Calculated properties

formula	method	volume per atom [Å³/atom]	measured
thortveitite-type indium pyrosilicate	LDA	12	volume 11.89 Å³/atom (300 K, diffraction)